Calculated properties

| Crystal | Symmetry | Case | measured | Method | Remark | Result |
|---|---|---|---|---|---|---|
| BiSb₄Te₇ | P3̄m1, #164 | - | - | r²SCAN | - | current spin polarization P (majority minus minority) 0.00 %; ωp,min over all directions 2.38 eV; highest Drude plasma frequency along any direction 3.56 eV; ρλ 27.9 10⁻¹⁶ Ω m²; ρλ along the best axis 23.8 10⁻¹⁶ Ω m²; worst-axis ρλ product 43.0 10⁻¹⁶ Ω m² |
| Zn₂TeS | Cm, #8 | - | ZnS0.5Te0.5 (alloy): band gap = 2.36 eV | HSE06 | - | calculated Eg 2.11 eV |
| SnSe₃ | P2₁/m, #11 | - | - | r²SCAN+rVV10 | - | enthalpy of formation -0.18 eV per atom |
| AgAuSe₂ | P2₁/c, #14 | - | - | r²SCAN | - | total magnetic moment per atom 0.00 μ_B/atom |
| AgCuInGaTe4 | I-4 | - | - | r²SCAN+rVV10 | - | total magnetic moment per atom 0.00 μ_B/atom |
| LaCuGe₂ | Cmcm, #63 | - | - | r²SCAN | - | density ρ 7.18 g/cm³; energy relative to the most stable decomposition products -16 meV per atom; cohesive energy per atom 4.57 eV per atom; total DOS at the Fermi energy 0.27 per eV per atom |
| KNd(CO₃)₂ | Pc, #7 | - | - | HSE06 | 4f levels left out | calculated Eg 6.30 eV |
| kyanite (Al₂SiO₅) | - | - | volume = 9.19 Å³/atom (diffraction) | r²SCAN+rVV10 | - | cell volume per atom 9.1 Å3/atom |
| Th₃Cd₂C | Cmmm, #65 | (0 4 1) surface plane | - | r²SCAN | - | electron work function 3.06 eV |
| HfZr₅N₆ | C2/m, #12 | - | - | anisotropic Eliashberg theory in r²SCAN | - | r2SCAN superconducting critical temperature from the anisotropic Eliashberg equations 13.1 K |
| FeAs₂O₆ | P3̄1m, #162 | - | - | r²SCAN | - | maximum local magnetic moment 3.51 μ_B; μ0M 0.00 T; FM stabilisation energy against the most favourable competing order -3 meV per magnetic atom |
| MgZr₂Ga₂ | P4/mbm, #127 | - | - | r²SCAN | - | bulk modulus B0 105 GPa |
| 2H-LiNbS₂ | - | - | - | r²SCAN+rVV10 | - | enthalpy of formation -1.52 eV per atom |
| Mn₆RhPt | P4/mmm, #123 | - | - | r²SCAN, for the best-conducting or the mean polarisation | above a zero of ε1 at 0.66 eV that is too damped to count | lowest plasmon energy for the most conductive or the average polarisation 10.84 eV |
| hexagonal antiperovskite Ba3SbN | P63/mmc | - | - | strained cells' levels (r²SCAN, without spin-orbit coupling) | - | deformation potential constant for holes 1.9 eV |
| Ca₂Rh₃Au | R3̄m, #166 | - | - | PBEsol | - | bulk modulus B0 133 GPa |
| Cu₂InBS₄ | I4̄, #82 | - | - | a model fitted to full electron-phonon transport (PBEsol, on bands fitted to HSE06's) | - | peak directionally averaged thermoelectric power factor for electrons, predicted by a model fit to full matrix elements 7.9 μW/(cm K²) |
| BaAl(BO₃)F₂ | P6̄2c, #190 | - | - | r²SCANh | - | enthalpy of formation -3.48 eV per atom |
| Na₃SbO₄ | P2/c, #13 | - | Na3SbO4 (phase not stated): formation enthalpy = -352 kcal/mol (298 K) | r²SCAN | - | enthalpy of formation -1.84 eV per atom |
| Na₂Lu₂B₂TeO₁₀ | P2₁/c, #14 | - | - | r²SCAN | - | enthalpy of formation -2.63 eV per atom |
| SrCaTl | Pnma, #62 | (1 0 1) surface plane | - | r²SCAN | - | electron work function 2.82 eV |
| HfZrFe₄ | F4̄3m, #216 | (2 1 1) surface plane | - | r²SCAN | - | surface energy σ 2.55 J/m2 |
| Y3ZrN4 | Cmmm | - | - | phonons alone in r²SCAN, at 300 K | - | electron MFP at room temperature (r²SCAN, incl. SOC correction if any) 12.2 nm; phonon contribution to the electrical resistivity at room temperature at the r2SCAN level, with any spin-orbit coupling (SOC) correction included 16.48 μΩ-cm |
| BaAgInSn₂ | I4mm, #107 | - | - | the Boltzmann equation for a metal (on r²SCAN's electron-phonon coupling, with PBEsol's spin-orbit correction) | - | electron MFP at room temperature (r²SCAN, incl. SOC correction if any) 8.2 nm; phonon contribution to the electrical resistivity at room temperature at the r2SCAN level, with any spin-orbit coupling (SOC) correction included 23.02 μΩ-cm; ρ(300 K) for 8 nm × 8 nm wire (r2SCAN, SOC-corrected where applicable) 35.4 μΩ-cm; electron Drude lifetime τD at room temperature from r2SCAN, with spin–orbit correction if any 8.1 fs; ratio of the largest to the smallest principal resistivity 2.71; intrinsic (phonon-limited) resistivity along the easy transport direction at room temperature 18.18 μΩ-cm |